Crystal, Symmetry, System, Method, Result, observed
Al2LuSi2, P-3m1, +0.8% biaxial strain in the (0001) plane, HSE06, atomic volume 19.6 Å^3/atom, -
CuAl2, C2/c, -, r2SCAN, atomic volume 14.3 Å^3/atom, CuAl2 (I4/mcm): volume 14.96 Å³/atom (diffraction)
MgSe, P2_1/m, at 1.5 GPa, r2SCAN, calculated minimum vertical band gap 2.466 eV, "MgSe (zincblende, F-43m) at ambient pressure: band gap 4.0 eV"
Rh3PdPt2O6, C2/m, -, MACE-MPA-0 (machine-learned potential), atomic volume 12.5 Å^3/atom, -